Simulation summary

Compound  Space group  Theory  Result  experimental value
Sn₂In₂Au₁₁Ag  I4/mmm, no. 139  DFT-PBEsol  density 15.65 g/cm³; mean distance to the nearest neighbour 2.930 Å; lattice constant a 5.932 Å; lattice constant c 16.53 Å; mean distance from Ag to its 12 nearest neighbours 2.934 Å; mean distance from Au to its 12 nearest neighbours 2.953 Å  -
LiH₂OBr  Cmcm, no. 63  DFT-PBEsol  density 2.848 g/cm³; mean distance to the nearest neighbour 1.459 Å; lattice constant a 8.020 Å; lattice constant b 7.841 Å; lattice constant c 7.776 Å; mean distance from Br to its 2 nearest neighbours 2.284 Å  a = 8.062, b = 7.994, c = 7.946 Å (powder, diffraction, on the paper's own axes); LiH2OBr (phase not stated): density 2.51 g/cm³
ZrSnMg₂O₆  I4/m, no. 87  DFT-r2SCAN  density 4.847 g/cm³; mean distance to the nearest neighbour 2.079 Å; lattice constant a 5.556 Å; lattice constant c 7.870 Å; mean distance from Mg to its 8 nearest neighbours 2.558 Å  -
CdMgAl2Ga2O8  Imm2  DFT-PBEsol  density 5.186 g/cm³; mean distance to the nearest neighbour 1.953 Å; lattice constant a 5.857 Å; lattice constant b 5.971 Å; lattice constant c 8.390 Å; mean distance from Ga to its 6 nearest neighbours 2.003 Å  -
Ta3Fe  Fm-3m  DFT-PBEsol  density 15.93 g/cm³; mean distance to the nearest neighbour 2.726 Å; lattice constant a 6.296 Å; mean distance from Ta to its 8 nearest neighbours 2.726 Å; mean distance from Fe to its 8 nearest neighbours 2.726 Å  -
Mg₃CaF₈  Pm-3m, no. 221  DFT-PBE  density 3.245 g/cm³; mean distance to the nearest neighbour 2.210 Å; lattice constant a 5.137 Å; mean distance from Ca to its 8 nearest neighbours 2.296 Å; mean distance from Mg to its 8 nearest neighbours 2.202 Å  -
PbTiK₈O₈  P1, no. 1  DFT-PBEsol  density 3.260 g/cm³; mean distance to the nearest neighbour 2.258 Å; lattice constant a 6.456 Å; lattice constant b 6.475 Å; lattice constant c 9.685 Å; mean distance from Pb to its 4 nearest neighbours 2.084 Å  -
WSi₃C₄  P-43m, no. 215  DFT-PBEsol  density 5.853 g/cm³; mean distance to the nearest neighbour 1.928 Å; lattice constant a 4.476 Å; mean distance from Si to its 4 nearest neighbours 1.917 Å; mean distance from W to its 4 nearest neighbours 2.007 Å  -
Ga₂YN₃  Cmc2₁, no. 36  DFT-PBEsol  density 5.715 g/cm³; mean distance to the nearest neighbour 1.995 Å; lattice constant a 10.25 Å; lattice constant b 5.874 Å; lattice constant c 5.221 Å; mean distance from Ga to its 4 nearest neighbours 1.951 Å  -
ordered In₀.₅Ga₀.₅AlO₃  Cm, no. 8  DFT-PBEsol  density 5.072 g/cm³; mean distance to the nearest neighbour 1.828 Å; lattice constant a 12.45 Å; lattice constant b 3.086 Å; lattice constant c 5.843 Å; β of the conventional cell 102.6 °  -
Sc3AlN4  Pm-3m  DFT-PBE  density 4.160 g/cm³; mean distance to the nearest neighbour 2.215 Å; lattice constant a 4.430 Å; mean distance from Sc to its 6 nearest neighbours 2.215 Å; mean distance from Al to its 6 nearest neighbours 2.215 Å  -
In₂Sc₄AlYN₈  C2/m, no. 12  DFT-r2SCAN  density 5.587 g/cm³; mean distance to the nearest neighbour 2.238 Å; lattice constant a 11.13 Å; lattice constant b 6.465 Å; lattice constant c 6.441 Å; β of the conventional cell 125.1 °  -